Within GGA-PBE, Cu$_{2}$Zn (space group I4/mmm, no. 139) (+2% (001) biaxial strain) (remark: without LO-TO splitting) is found to have a highest optical phonon frequency at Γ of 186 cm-1.
cubic RuSrO$_{3}$ (at 5 GPa) was studied in GGA-PBEsol, where its density of states at the Fermi level equals 0.649 states/eV per atom, its spin polarization around the Fermi energy equals 8.44 %, its highest spin magnetic moment among all atomic sites equals 0.698 Bohr magnetons and its enthalpy relative to the Cmcm phase equals -4.450 meV atom⁻¹. Experiment gives RuSrO3 (Pnma) at ambient pressure an ordered moment of 1.4 μB (for Ru, neutron powder diffraction).
Within LDA, Mo$_{4}$SSe$_{7}$ (space group P3m1, no. 156) (-1% (0001) biaxial strain) is found to have a m$_{e}$* of 0.55 m_e.
demicheleite-(Cl) (BiSCl) (ε_[010] = -4.5%, uniaxial) was studied in LDA, where its m$_{e}$* equals 0.84 m_e.
Within PET-OMAD-S (machine-learned potential), WGeSi (space group C2/m) is found to have a G$_{H}$ of 151.9 GPa, a Hill-averaged Young's modulus of 363.5 GPa, a Poisson's ratio (Hill) of 0.196, a longitudinal sound velocity v$_{l}$ (polycrystalline) of 6.010 km s⁻¹, a polycrystalline transverse sound velocity of 3.694 km s⁻¹ and a Θ$_{D}$ (elastic) of 501.8 K.
Within PW91, a sheet of InI is found to have an electron affinity (EA) of 2.6 eV.
alpha-PbF2 (space group Pnma) was studied in HSE06, where its calculated minimum direct band gap equals 5.859 eV. Experimentally, PbF2 (CaF2 type, Fm-3m) has a band gap of 5.0 eV (approximate).
SnGeSiSe$_{6}$ (space group Cc, no. 9) was studied in GGA-PBE, where its m$_{e}$* equals 0.33 m_e.
IrPt$_{2}$TiSi$_{4}$ (space group Pm, no. 6) was studied in GGA-PBE (remark: doubtful), where its N(E) within ~0.2 eV of E$_{F}$ equals 0.347 states/eV per atom.
Within WC, a two-dimensional structure of PtHf$_{2}$S$_{5}$Se (remark: doubtful) is found to have a VBM depth below vacuum of 6.0 eV.
Within HSE06@PBE, ZnCdSeTe (space group P3m1, no. 156) (ε_[11-20] = -0.8%, uniaxial) is found to have a calculated minimum direct band gap of 1.529 eV.
Within MACE-MPA-0 (machine-learned potential), CuNiCo (space group Cm, no. 8) is found to have a G$_{H}$ of 69.41 GPa, a Hill-averaged Young's modulus of 182.6 GPa, a Poisson's ratio (Hill) of 0.315, a longitudinal sound velocity v$_{l}$ (polycrystalline) of 5.374 km s⁻¹, a polycrystalline transverse sound velocity of 2.790 km s⁻¹ and a Θ$_{D}$ (elastic) of 415.0 K.
Within GGA-PBEsol, Ti$_{2}$Sc$_{2}$O$_{7}$ (space group C2/m, no. 12) (+1.5% strain along the [100] axis, no transverse cell relaxation) is found to have an ε(0) of 16.
AlCoMnNb (space group F-43m, no. 216) ((001) biaxial strain, ε$_{∥}$ = -1.5%, ε$_{⊥}$ = 0) was studied in r²SCAN, where its calculated minimum direct band gap equals 0.348 eV.
rutile VO2 (space group P42/mnm) (at 6 GPa) was studied in AM05, where its V/N equals 9 Å³/atom. Experiment gives VO2 (P42/mnm) at ambient pressure a volume of 9.77 Å³/atom (diffraction).
ordered MoS₀.₅Se₀.₅Te (space group P3m1) (+1.5% isotropic strain within the (0001) plane) was studied in HSE06@PBE (remark: doubtful: the step to a band edge, which was taken from another method's bands, may not hold here), where its calculated electronic band gap equals 0.7 eV.